Computed values

With MACE-MPA-0 (machine-learned potential), we obtain for SnHfPb2O6 (space group R3) (remark: doubtful: it relaxed to a cell whose proportions differ from the given one's by over 8%) a C44 of 1.88 GPa, a Hill-averaged Poisson ratio of 0.319, a polycrystalline P-wave velocity of 2.660 km/s, a transverse sound velocity vt of the polycrystalline aggregate of 1.370 km/s and a Debye characteristic temperature from elastic data of 170.1 K. As measured, C2HgN2S2 (C2/m) at ambient pressure has a volume of 20.12 Å³/atom (diffraction). With HSE06+D3, we obtain for C2HgN2S2 (space group C2/m) (at 2 gigapascals) a mean atomic volume of 18.3 A^3/atom. Calculations on AlGa2BSb4 (space group P3m1) ((0001) biaxial strain, ε = -1%) with MACE-MPA-0 (machine-learned potential) yield an E_strain of 1.873 meV atom⁻¹ and an average of the two in-plane principal stresses (tension taken as positive) of -1.129 GPa. With CHGNet 0.3.0 (machine-learned potential), we obtain for δ′-NbN (space group P63/mmc) a min. optical phonon freq. at Γ (imag. as negative) of 114.1 cm-1. Calculations on Cu2AuY3 (space group P4/mmm) with r²SCAN yield a phonon-limited basal-plane resistivity at 300 K of 23.88 micro-ohm cm, an e-ph resistivity at 300 K (I ∥ c) of 30.12 micro-ohm cm, an electron-phonon mass enhancement parameter λ of 0.478 and an electron mean free path at 300 K of 5.302 nm. Calculations on LaAuNiZn (space group R3m) with PET-OMat-S (machine-learned potential) yield a mean atomic volume of 20.6 A^3/atom. With GGA-PBEsol, we obtain for InSc2Sb (space group R-3m) a mean atomic volume of 24.7 A^3/atom. Measurements on unstrained PdTe (P63/mmc) find a volume of 21.17 Å³/atom (diffraction). With r²SCAN, we obtain for kotulskite (PdTe) (+2.4% strain applied along the [1-100] axis) a mean atomic volume of 21.8 A^3/atom.